Calculated properties

When Si (Fd-3m) is measured, the shear modulus is 66.7 GPa (298 K, Voigt-Reuss-Hill average), the Young's modulus is 160 GPa (roughly), the microindentation hardness is 1150 kgf/mm² and the longitudinal speed of sound is 8.43 km/s (approximate, anisotropic). When Si (amorphous) is measured, the Poisson's ratio is 0.22 (298 K). DFT-PBEsol gives Si (Ia-3) a GH of 60.66 GPa, a Hill Young's modulus EH of 148.6 GPa, a relative energy E_rel (reference: Cmcm structure) of 26.02 meV/atom, a ν_VRH of 0.225, an empirically predicted hardness HV of 9.159 GPa and a polycrystalline longitudinal elastic wave velocity vl of 8.126 km/s.
GFN1-xTB (tight binding) predicts that ordered Sn₀.₂₅Si₀.₇₅ (P-4m2) has a GH of 32.50 GPa, a Hill Young's modulus EH of 85.92 GPa, a C11 of 128.2 GPa, a C12 of 44.86 GPa, a C13 of 65.15 GPa and a C33 of 116.6 GPa.
DFT-PBE predicts that ScInS2Te (Imm2) has a GH of 4.85 GPa and a Hill Young's modulus EH of 12.86 GPa.
PET-OMAD-S+D3(BJ) (machine-learned potential) predicts that InAgCl₄ (C2/m) has a GH of 10.63 GPa, a Hill Young's modulus EH of 27.68 GPa and a ν_VRH of 0.301.
DFT-PBE predicts that SnGe (P63mc) has a GH of 29.17 GPa, a Hill Young's modulus EH of 72.19 GPa, a C11 of 88.13 GPa, a C12 of 28.70 GPa, a C13 of 18.99 GPa and a C33 of 102.7 GPa.
DFT-PBE gives HfZrPb₂O₆ (Cm) a GH of 56.72 GPa, a Hill Young's modulus EH of 147.6 GPa, a ν_VRH of 0.301, a polycrystalline longitudinal elastic wave velocity vl of 4.779 km/s and an aggregate shear-wave velocity VS of 2.548 km/s.
SevenNet-l3i5 (machine-learned potential) predicts that Ti3NbO8 (Immm) has a GH of 89.79 GPa and a Hill Young's modulus EH of 235.4 GPa.
SevenNet-l3i5 (machine-learned potential) predicts that Mn2CoPd (P4/mmm) has a GH of 61.68 GPa, a Hill Young's modulus EH of 164.3 GPa, a C11 of 229.8 GPa, a C12 of 117.4 GPa, a C13 of 144.5 GPa and a C33 of 198.6 GPa.
MACE-MPA-0 (machine-learned potential) gives ordered Sc₀.₅Ga₀.₅N (R-3m) a GH of 109.8 GPa, a Hill Young's modulus EH of 279.8 GPa, a C11 of 391.5 GPa, a C12 of 129.7 GPa, a C13 of 98.22 GPa and a C33 of 427.5 GPa.
MACE-MPA-0 (machine-learned potential) gives NbWSi₄ (I4₁/amd) a GH of 164.4 GPa, a Hill Young's modulus EH of 404.4 GPa, a C11 of 491.4 GPa, a C12 of 76.04 GPa, a C13 of 134.8 GPa and a C33 of 591.0 GPa.
PET-OMat-S (machine-learned potential) gives AlGaBN₃ (P3m1) a GH of 85.81 GPa, a Hill Young's modulus EH of 226.9 GPa, a C11 of 306.8 GPa, a C12 of 196.2 GPa, a C13 of 98.06 GPa and a C33 of 530.2 GPa.
DFT-PBE predicts that InAlSb2 (P3m1) has a GH of 23.08 GPa, a Hill Young's modulus EH of 58.53 GPa, a C11 of 75.60 GPa, a C12 of 28.93 GPa and a C13 of 20.20 GPa.
PET-OMat-S (machine-learned potential) predicts that ordered Hf₀.₅Zr₀.₅Ni₃ (P-6m2) has a GH of 73.88 GPa, a Hill Young's modulus EH of 194.7 GPa, a C11 of 278.3 GPa, a C12 of 127.4 GPa, a C13 of 120.3 GPa and a C33 of 308.6 GPa.
PET-OMat-S (machine-learned potential) gives AlGaPt (R-3m) a GH of 24.72 GPa, a Hill Young's modulus EH of 69.01 GPa, a C11 of 150.0 GPa, a C12 of 93.21 GPa, a C13 of 89.52 GPa and a C33 of 148.5 GPa.
DFT-PBEsol gives TiGe₂O₆ (C2) a GH of 15.01 GPa, a Hill Young's modulus EH of 36.07 GPa, a polycrystalline longitudinal elastic wave velocity vl of 3.389 km/s, an aggregate shear-wave velocity VS of 2.071 km/s and a ΘD (elastic) of 274.6 K.
MACE-MPA-0 (machine-learned potential) predicts that Nb₃Ta₃C₂As₄ (P-3m1) has a GH of 48.17 GPa, a Hill Young's modulus EH of 132.4 GPa, a C11 of 228.9 GPa, a C12 of 114.9 GPa, a C13 of 166.6 GPa and a C33 of 267.8 GPa.